Q: What does PBEsol give for Ru2Al3 in No. 164 (remark: doubtful)?
A: The intraband plasma frequency ω_p (E ∥ c) is 3.134 eV.

Task: estimate the r²SCAN result for NaH3N3C3O3Cl in No. 160 (remark: without LO-TO splitting).
Answer: highest-frequency Γ mode without LO–TO splitting 3302 cm-1

Task: estimate the HSE06 result for A15 V3Sn in Pm-3n (-1.5% uniaxial strain along [110]).
Answer: calculated E_g 0.00 eV
When unstrained V3Sn (Pm-3n) is measured, the band gap is 0 eV (a metal, no gap).

Q: What does r²SCAN+D3(BJ) give for Hf2TiSe3Te3 in No. 156 (at 0.5 GPa)?
A: The a is 3.775 Å, the c-axis length is 19.26 Å, the D_calc is 7.155 g/cm3, the average nearest-neighbor distance ⟨d_NN⟩ is 2.718 Å, the shortest bond length from Hf to its first coordination sphere is 2.646 Å and the distance from hafnium to the furthest atom in its first coordination sphere is 2.868 Å.

Task: estimate the WC result for SrPbSO6 in No. 149.
Answer: mean atomic volume 13.6 Å^3/atom

Task: estimate the r²SCAN result for KNaMg2As2 in No. 99.
Answer: formation energy -0.81 eV per atom

Task: estimate the HSE06 result for Zr2PdAl3 in No. 166 (+3% uniaxial strain along [1-100]).
Answer: density of electronic states g(E) within roughly 0.2 eV on either side of the Fermi level 0.579 states/eV per atom, E_strain 9.993 meV atom⁻¹ and axial stress under uniaxial loading (tensile positive) 6.126 GPa

Task: estimate the rev-vdW-DF2 result for 4H-SnS2 in No. 186.
Answer: mean atomic volume 23.1 Å^3/atom

Q: What does r²SCAN50 give for GdScO2 in No. 166?
A: The total magnetic moment per atom is 1.75 μB/atom.

Task: estimate the PET-OMAD-S (machine-learned potential) result for BaCu2AsP in No. 107.
Answer: lowest Γ-point phonon frequency excluding acoustic modes (imaginary reported as negative) 23.79 cm-1

Task: estimate the SCAN result for TiCo2Ge in No. 225 (+1% biaxial strain in the (110) plane).
Answer: density of electronic states g(E) within roughly 0.2 eV on either side of the Fermi level 0.202 states/eV per atom, mean magnitude of the group velocity on the Fermi surface 4.476 10⁵ m/s, spin polarisation of the electronic states near the Fermi level 99.97 % and maximum atom-resolved spin moment 1.200 μ_B

Q: What does HSE06 give for Ga2Al3P3As2 in No. 160 (-1% biaxial strain in the (0001) plane)?
A: The calculated E_g is 1.82 eV.